Calculated properties

Task: estimate the r2SCAN+rVV10 result for SrBr2 [P-3m1].
Answer: enthalpy of formation -2.4 eV atom⁻¹
Measurements on SrBr2 (P4/n) find a formation enthalpy of -716 kJ/mol, or -2.47 eV/atom (298 K).

Task: estimate the DFT-r2SCAN result for Sr2Pd2Zn [Immm].
Answer: ρ_calc 6.27 g/cc, cohesive energy 3.26 eV atom⁻¹ and DOS at the Fermi level 0.465 per eV per atom

Q: What does HSEsol give for zinc-blende MgSe [F-43m]?
A: The enthalpy of formation is -1.4 eV atom⁻¹.
Experiment gives MgSe (phase not stated) a formation enthalpy of -65.2 kcal/mol (298 K).

Q: What does DFT-r2SCAN give for a (0 1 0) slab of ordered Mg0.5Zn0.5F2 [Cmmm]?
A: The E_ads of CO (this calculation's functional) is -0.51 eV.

Task: estimate the DFT-r2SCAN result for Ba2HgO3 [Imm2].
Answer: net spin moment 0.0 μ_B/atom

Q: What does DFT-HSE06 give for Cu4Ga3AlTe8 [P-4]?
A: The calculated band gap is 1.5 eV.
Experiment gives CuAl0.25Ga0.75Te2 (alloy, I-42d) a band gap of 1.34 eV (nanostructure).

Q: What does DFT-r2SCAN give for Ti2Fe4AlSiH [Pmmm]?
A: The incompressibility is 225 GPa.

Q: What does r2SCAN+rVV10 give for Ca2YAgTe4 [I4/mmm]?
A: The incompressibility is 46 GPa.

Q: What does r2SCAN+rVV10 give for AgRh2Se4 [C2/m]?
A: The incompressibility is 108 GPa.

Q: What does DFT-HSE06 give for RbZn3GaS5 [P2221]?
A: The calculated minimum vertical gap between the valence and conduction bands is 2.99 eV.

Task: estimate the DFT-r2SCAN result for Pt4AgAu [C2/m].
Answer: G-modulus 44 GPa and Young's modulus 122 GPa

Q: What does DFT-r2SCAN give for TlBaI3 [Pnma]?
A: The net spin moment is 0.0 μ_B/atom.

Q: What does DFT-PBEsol give for La4YON4 [C2/m]?
A: The net spin moment is 0.0 μ_B/atom.

Q: What does DFT-r2SCAN give for Mg4NiO5 [Fdd2]?
A: The ρ_calc is 4.15 g/cc, the E_hull (compound itself excluded from the hull) is 82 meV/atom and the cohesive energy is 5.11 eV atom⁻¹.

Task: estimate the r2SCAN+D4 result for WTe2S2O15 [P-1].
Answer: average volume per atom 13 A^3/atom

Q: What does r2SCAN+rVV10 give for α′-P4Se3 [Pnma]?
A: The incompressibility is 11 GPa.

Q: What does DFT-r2SCAN give for W5Re2Ge2 [I4/mmm]?
A: The enthalpy of formation is 0.1 eV atom⁻¹.

Task: estimate the rev-vdW-DF2 result for PbS2 [Pa-3].
Answer: average volume per atom 28 A^3/atom

Task: estimate the DFT (LDA) result for Mg2Sc2Zr6C3N7 [Cmmm].
Answer: enthalpy of formation -1.6 eV atom⁻¹

Q: What does DFT-r2SCAN give for a (1 0 0) slab of LiAl5O2N4 [P2/m]?
A: The ionization potential (IP) is 5.5 eV.

Q: What does DFT-HSE06 give for CuBC4N4 [P-43m]?
A: The calculated band gap is 4.8 eV.

Task: estimate the DFT-HSE06 result for BaLaFeTiO6 [Pma2].
Answer: net spin moment 0.0 μ_B/atom

Task: estimate the DFT-r2SCAN result for Co13Ir2 [P-1].
Answer: enthalpy of formation 0.0 eV atom⁻¹

Task: estimate the a fit to the RPA's screening (on r2SCAN's bands) result for Li2LaInSe4 [I-42m].
Answer: screening parameter 1.20 Å⁻¹

Task: estimate the DFT-r2SCAN result for Ta31Sb5Se4 [P4].
Answer: ρ_calc 14.37 g/cc, E_hull (compound itself excluded from the hull) 97 meV/atom, cohesive energy 6.90 eV atom⁻¹ and DOS at the Fermi level 0.62 per eV per atom

Task: estimate the DD-RSH-CAM with spin-orbit coupling result for RbAgZrS3 [Cmcm].
Answer: offset of the lowest direct gap above the band gap calculated with DD-RSH-CAM 0.00 eV

Task: estimate the DFT-r2SCAN result for BaRh6SiAs3 [P-6m2].
Answer: net spin moment 0.0 μ_B/atom

Task: estimate the r2SCAN+rVV10 result for Ba4W3O12 [R-3m].
Answer: enthalpy of formation -2.9 eV atom⁻¹

Task: estimate the the study of doping limits (r2SCAN, against HSE06's band edges) result for KBiO3 [P-31c].
Answer: n-type dopability limit below the conduction-band minimum (CBM) -1.40 eV and E_F − E_V at the p-type doping limit 2.11 eV

Q: What does DFT-r2SCAN give for Bi2O2(SO3) [P1] (without spin polarization)?
A: The enthalpy of formation is -1.3 eV atom⁻¹.

Q: What does DFT-r2SCAN give for MoGe2 [Fddd]?
A: The ρ_calc is 8.88 g/cc, the cohesive energy is 4.54 eV atom⁻¹ and the DOS at the Fermi level is 0.169 per eV per atom.
As measured, MoGe2 (β, MoSi2 type, I4/mmm) has a density of 8.91 g/cm³ (X-ray).

Task: estimate the r2SCAN+rVV10 result for SnVO4 [Cmmm].
Answer: ρ_calc 5.96 g/cc, E_hull (compound itself excluded from the hull) 36 meV/atom and cohesive energy 5.58 eV atom⁻¹